First-principles data

According to DFT-r2SCAN, GeSi2 in C2/m (uniaxially strained by +1.5% along [100]) has a CBM effective mass of 0.22 m_0.

According to DFT-PBE, Sn2Pb3Si3 in Pm (at a pressure of 3 GPa) has an average volume per atom of 30 Å^3/atom.

At the DFT-PBE level, Au3Ag3Sn2 in Amm2 (-3.6% equibiaxial strain in (001)) shows a mean density of states in a window of roughly ±0.2 eV centred on E_F of 0.304 states/eV per atom and a mean in-plane stress (negative in compression) of -2.483 GPa.

At the DFT-PBE level, ordered W0.5Mo0.5N in Imm2 (uniaxially strained by +1% along [100]) shows a mean density of states in a window of roughly ±0.2 eV centred on E_F of 0.539 states/eV per atom, a Fermi velocity averaged over the Fermi surface of 5.705 10⁵ m/s, a ΔE vs. the undeformed cell of 1.610 meV/atom and a uniaxial stress (+ tensile, − compressive) of 5.119 GPa.

According to MACE-MPA-0 (machine-learned potential), NaLiTa2S6 in R3 (remark: doubtful: the cell is unstable against strain in DFT) has a C11 of 69.18 GPa, a C12 of 35.65 GPa, a C13 of 27.87 GPa, a C33 of 79.23 GPa and a C44 of -4.74 GPa.

According to rev-vdW-DF2, alpha-GeS (uniaxially strained by -1% along [001]) has a CBM effective mass of 0.26 m_0.

According to DFT-PBE, ordered Hg0.375Zn0.625Se in Pm (+1% equibiaxial strain in (001)) has a ΔE vs. the undeformed cell of 1.409 meV/atom and a mean in-plane stress (negative in compression) of 0.889 GPa.

At the PET-OMat-S (machine-learned potential) level, Hf2ZrSiO8 in Cm (at a pressure of 10 GPa) shows an average volume per atom of 11 Å^3/atom.

At the PBE+D3(BJ) level, GaVAs2I2 in Cm shows a ΔE_f of -0.3 eV atom⁻¹.

At the HSE06@PBE level, KMgYN2 in P-4m2 shows a calculated energy gap of 2.0 eV.

At the HSE06@PBE level, Na2TaNbO6 in R3 (-3% equibiaxial strain in (0001)) shows a calculated energy gap of 4.8 eV.

At the SevenNet-l3i5 (machine-learned potential) level, Ti2NbWCo8 in Pmm2 shows an isotropic shear modulus μ (Hill approximation) of 70.12 GPa, a polycrystalline Young's modulus (Hill) of 188.9 GPa, a Voigt-Reuss-Hill Poisson ratio ν_VRH of 0.347, a longitudinal sound velocity v_l (polycrystalline) of 5.618 km/s, a S-wave velocity of the polycrystalline material of 2.718 km/s and a Debye temperature (elastic) of 393.9 K.

At the DFT-PBE level, ordered Cd0.5Zn0.5S in P-4m2 (-1% equibiaxial strain in (110)) shows an average volume per atom of 23 Å^3/atom.

According to DFT (LDA), a 2D form of BiSbSTe2 (remark: doubtful) has an IP of 5.9 eV.

According to MACE-MPA-0 (machine-learned potential), Fe2CoNi2 in I4mm (uniaxially strained by -3.6% along [001]) has an average volume per atom of 11 Å^3/atom.

According to DFT-PBEsol, Fe6PtNi in P4/mmm has a ΔE_f of 0.0 eV atom⁻¹.

According to DFT-PBEsol, ordered Sc0.8In0.2N in R-3m (under biaxial strain of +3% in the (0001) plane, other dimensions fixed) has a calculated smallest direct gap of 1.496 eV.

According to DFT-HSE06, Ba2ZrTiO6 in P4/mmm has a calculated energy gap of 3.2 eV. In experiments on Ba2ZrTiO6 (alloy, Pm-3m), the band gap is 3.3 eV (diffuse reflectance).

At the DFT-PBE level, MgCr4O8 in F-43m (-0.5% biaxial strain in the (001) plane) shows a mean density of states in a window of roughly ±0.4 eV centred on E_F of 0.510 states/eV per atom, a spin polarization P close to the Fermi level of 99.92 %, a maximum atom-resolved spin moment of 2.082 μ_B, a ΔE vs. the undeformed cell of 0.366 meV/atom and a mean in-plane stress (negative in compression) of -0.934 GPa.

At the SevenNet-0 (machine-learned potential) level, IrCoSi2 in Pmn21 shows an isotropic shear modulus μ (Hill approximation) of 51.45 GPa, a polycrystalline Young's modulus (Hill) of 140.4 GPa, a Voigt-Reuss-Hill Poisson ratio ν_VRH of 0.364, a longitudinal sound velocity v_l (polycrystalline) of 4.980 km/s, a S-wave velocity of the polycrystalline material of 2.301 km/s and a Debye temperature (elastic) of 327.1 K.

According to rVV10, CdSnO2 in P4/nmm (at 0.5 GPa) has an average volume per atom of 17 Å^3/atom.

According to SCAN, KAs4O6I in P6/mmm (+1.5% equibiaxial strain in (0001)) has a harmonic mean of the directional hole effective masses of 1.153 m_0.

At the DFT (LDA) level, PtS2 in P-3m1 (-1% equibiaxial strain in (0001)) shows an average volume per atom of 16 Å^3/atom. In experiments on unstrained PtS2 (P-3m1), the volume is 18.26 Å³/atom (diffraction).

According to DFT-PBE, CrSb in Cmcm has a mean density of states in a window of roughly ±0.4 eV centred on E_F of 0.583 states/eV per atom, a spin polarization P close to the Fermi level of 27.30 % and a maximum atom-resolved spin moment of 2.610 μ_B. Measurements on CrSb (hexagonal, P63/mmc) find an ordered moment of 2.7 μB (for Cr, neutron diffraction).

At the BKS (force field) level, beta-tridymite SiO2 in P63/mmc shows an average volume per atom of 17 Å^3/atom. Measurements on SiO2 (P63/mmc) find a volume of 15.23 Å³/atom (diffraction).

At the SevenNet-l3i5 (machine-learned potential) level, Hf3N4 in I-43d (+0.8% biaxial strain in the (001) plane) shows an average volume per atom of 16 Å^3/atom.

At the DFT-PBE level, WTaSiN in Pmm2 shows a theoretical density of 12.63 g cm⁻³, an average nearest-neighbor distance ⟨d_NN⟩ of 2.306 Å, a unit-cell parameter a of 2.811 Å, a b of 2.879 Å, a cell parameter along the c axis of 6.612 Å and a mean Ta-site bond distance (CN = 2) of 2.241 Å.

According to DFT (LDA), ordered Ge0.2Si0.8C in I-4m2 (uniaxially strained by +2.4% along [110]) has a ΔE vs. the undeformed cell of 6.351 meV/atom and a uniaxial stress (+ tensile, − compressive) of 8.300 GPa.

According to DFT-PBEsol, a sheet of WMoSe4 (-0.5% biaxial strain in its plane) has a harmonic mean of the directional hole effective masses of 0.545 m_0, a ΔE vs. the undeformed cell of 0.873 meV/atom and a mean normal membrane stress (tension positive) of -0.755 N/m.

According to DFT (LDA), Au2HgIn in P-6m2 (at a pressure of 0.5 GPa) has a unit-cell parameter a of 4.294 Å, a cell parameter along the c axis of 16.07 Å, a theoretical density of 13.77 g cm⁻³ and an average nearest-neighbor distance ⟨d_NN⟩ of 2.746 Å.

At the DFT-PBE level, Hf6Mn8Fe8Si7 in R3m shows a maximum atom-resolved spin moment of 2.010 μ_B.

According to DFT-PBEsol, TaSiAs in P4/nmm (under biaxial strain of +1% in the (001) plane, other dimensions fixed) has a mean density of states in a window of roughly ±0.2 eV centred on E_F of 0.267 states/eV per atom, a ΔE vs. the undeformed cell of 3.862 meV/atom and a mean in-plane stress (negative in compression) of 3.920 GPa.